{"compound": "Zn3Pt2Sr3", "space_group": "Cmcm, No. 63", "method": "r²SCAN", "V/N [Å3/atom]": 24.6}
{"compound": "MoAl2O6", "space_group": "P4_2/mnm, No. 136", "method": "PBE0", "V/N [Å3/atom]": 9.5}
{"compound": "1T-HfTe2", "space_group": "P-3m1, No. 164", "method": "rev-vdW-DF2", "V/N [Å3/atom]": 29.9}
{"compound": "K2TeOF4", "space_group": "Cmcm, No. 63", "method": "r2SCAN+rVV10", "V/N [Å3/atom]": 16.8, "expt.": "volume 17.95 Å³/atom (diffraction)"}